First-principles data

According to WC, Mg2CdTi3Ru3Ir3 [Imm2] has a calculated band gap E_g of 0.00 eV.

According to DFT-HSE06, Al5P2Sb2As [P1] has a calculated band gap E_g of 1.81 eV.

At the DFT-HSE06 level, PbIn2I6 [R3] shows a calculated band gap E_g of 1.58 eV.

According to TASK, Ti2N2O [I4/mmm] (in the unit cell of Zr2N2O) has a calculated band gap E_g of 1.42 eV.

According to RS-DDH, AuZnRbS2 [Cmme] has a calculated band gap E_g of 3.29 eV.

At the DFT-HSE06 level, CuCaN [P42/mmc] shows a calculated band gap E_g of 1.44 eV.

According to DD-r²SCANH, Tl2SCl4IBr [I4mm] has a calculated band gap E_g of 2.74 eV.

At the HSEsol level, AgCu3Cl4 [I-42m] (+0.8% equibiaxial strain in (001)) shows a calculated band gap E_g of 2.09 eV.

At the DFT-HSE06 level, Zn2TlKF6 [Fm-3m] shows a calculated band gap E_g of 5.69 eV.

At the DFT-HSE06 level, MgCaBa [I4mm] (+1% equibiaxial strain in (110)) shows a calculated band gap E_g of 0.00 eV.

At the DSH level, LaAcRb2Se4 [P2/m] (in the unit cell of K2AcLaSe4) shows a calculated band gap E_g of 3.85 eV.

In the lab, unstrained ZnS (8H, P63mc) shows a band gap of 3.83 eV. According to DFT-PBEsol, 8H-ZnS (-2.4% equibiaxial strain in (10-10)) has a calculated band gap E_g of 2.14 eV.

At the DFT-HSE06 level, SrH2PbO2BrCl [Cm] (+3% strain along [100], no Poisson relaxation) shows a calculated band gap E_g of 4.35 eV.

At the DFT-HSE06 level, Al3CuFe2 [P4/mmm] (uniaxially strained by +1.5% along [110]) shows a calculated band gap E_g of 0.00 eV.

According to HISS, BiAgSrBa [F-43m] (+1.5% equibiaxial strain in (111)) has a calculated band gap E_g of 0.25 eV.

In experiments on AlAgS2 (I-42d), the band gap is 3.13 eV (single crystal, room-temperature gap). At the DFT-HSE06 level, chalcopyrite AlAgS2 shows a calculated band gap E_g of 3.17 eV.

At the r²SCAN+D3(BJ)-ATM level, Ga4CaP4S [R3m] shows a calculated band gap E_g of 1.31 eV.

According to mTASK, Ga2S2Se [Cc] (-2% equibiaxial strain in (001)) has a calculated band gap E_g of 3.31 eV.

According to TASK, GeTiO4 [Cmmm] has a calculated band gap E_g of 2.11 eV.

According to LDA (VWN), SnFe6Ge [P4/mmm] has a calculated band gap E_g of 0.00 eV.

In the lab, NbLaO4 (C2/c) shows a band gap of 4.35 eV (monoclinic fergusonite, powder, UV-vis diffuse reflectance). According to r²SCANh, m-NbLaO4 has a calculated band gap E_g of 5.17 eV.

At the v2-sregTM level, Y2Rh2Cu [Immm] shows a calculated band gap E_g of 0.00 eV.

At the N12 level, Ga3Os [P42/mnm] shows a calculated band gap E_g of 0.60 eV.

At the DFT-HSE06 level, PbB2S3F2 [P31m] shows a calculated band gap E_g of 4.08 eV.

According to DD-PBE0, Mg2CaAs2 [P-3m1] (in the unit cell of CaMg2P2) has a calculated band gap E_g of 1.79 eV.

According to r²SCAN+rVV10, TiPTe [Immm] has a calculated band gap E_g of 0.00 eV.

At the DFT-HSE06 level, Ag2MgGeS4 [I-4] shows a calculated band gap E_g of 2.43 eV.

At the r²SCAN+rVV10 level, Pb2Cd2AsP2Sb [C2] shows a calculated band gap E_g of 0.00 eV.

At the DFT-PBEsol level, Sn4SiGe5 [Imm2] shows a calculated band gap E_g of 0.00 eV.

At the DFT (LDA) level, Sc4Te3 [R-3m] (in the unit cell of Sc4Se3) shows a calculated band gap E_g of 0.00 eV.

Measurements on unstrained Pt0.5Ni0.5 (alloy, disordered fcc, Fm-3m) find a band gap of 0 eV (a metal, no gap). At the DFT-HSE06 level, NiPt [P4/mmm] (on the lattice of RuPt) shows a calculated band gap E_g of 0.00 eV.

According to HSE06+D3, Sb2Se2Te [R-3m] (+4.5% shear strain between [11-20] and [0001]) has a calculated band gap E_g of 0.79 eV.